Calculated properties

Calculations on C14 Mn2Zr with TPSS yield a magnetization M of 0.4 μB per atom.

Calculations on CdHf2 (I4/mmm) with DFT (r2SCAN) (remark: without LO-TO splitting) yield a highest phonon wavenumber at q = 0 (without LO–TO splitting) of 150 cm-1.

Calculations on Mn6SiSnC2 (P4/mmm) (-1.2% biaxial strain parallel to (001)) with DFT (PBEsol) yield a strain perpendicular to the (001) plane of 0.597 %.

Calculations on low cristobalite (SiO2) with rigid-ion Morse (force field) yield a polycrystalline shear modulus in the Voigt-Reuss-Hill approximation of 39.02 GPa, a Young's modulus E in the Hill approximation of 66.79 GPa, an elastic constant C11 of 61.54 GPa, an elastic constant C12 of 8.67 GPa, an elastic constant C13 of -4.76 GPa and an elastic constant C33 of 40.92 GPa. Experimentally, it has a shear modulus of 39.1 GPa (α-cristobalite, 298 K, isotropic average), a Young's modulus of 65.17 GPa (α-cristobalite, 298 K, isotropic aggregate average from single-crystal elastic constants), a C11 of 59.4 GPa (single crystal, Brillouin scattering), a C12 of 3.8 GPa (single crystal, Brillouin scattering), a C13 of -4.4 GPa (single crystal, Brillouin scattering) and a C33 of 42.4 GPa (Brillouin scattering).

Calculations on Mg3HgSeSTe2 (P3m1) with MACE-MPA-0 (machine-learned potential) yield an elastic constant C44 of 12.65 GPa.

Calculations on GeSi3O8 (P-4) (+1% biaxial strain in the (001) plane) with PW91 yield an average volume per atom of 15 Å³ per atom.

With DFT (PBEsol), we obtain for a sheet of HfSe2 a unit-cell parameter a of 3.617 Å, a nearest-neighbor distance averaged over all atoms of 2.676 Å, a distance between the outermost atomic planes of 3.347 Å, a shortest Se nearest-neighbour distance of 2.676 Å and a d_max from Se to its first coordination shell of 2.676 Å.

With BLYP, we obtain for Nb2HfCN2 (P3m1) (-1.5% biaxial strain parallel to (0001)) an average volume per atom of 12 Å³ per atom.

With LDA (VWN), we obtain for VN (P4/nmm) (P = 8 GPa) a N(EF) of 0.764 states/eV per atom and a mean Fermi speed of 4.561 10⁵ m/s.

Calculations on PtTiZrSe6 (R3) with DFT (PBE) (remark: doubtful: the gap is so narrow that the bands may be inverted) yield a harmonic average of the effective mass of holes over crystal directions of 0.267 m₀.

Calculations on Cu2O (Pn-3m) with GW (G₀W₀@PBE) yield a calculated bandgap energy of 1.0 eV. Measurements on it find a band gap of 2.0 eV (bulk).

Calculations on Gd2EuO3 (Imm2) (+4.5% uniaxial strain along [100]) with DFT (PBE) yield a d_max from Gd to its first coordination shell of 2.346 Å and an average transverse strain of -1.352 %.

Calculations on Co2Cu2InAl (P-6m2) with PET-OMat-S (machine-learned potential) yield a bulk elastic modulus of 125 GPa.

With PET-OMat-S (machine-learned potential), we obtain for Rh2FeSn (Fm-3m) an average volume per atom of 15 Å³ per atom.

With DFT (PBE), we obtain for SnCuNi2 (Amm2) a mean density of states in a window of roughly ±0.2 eV centred on EF of 0.613 states/eV per atom.

With rev-vdW-DF2, we obtain for WHfN2 (P-3m1) an average volume per atom of 11 Å³ per atom.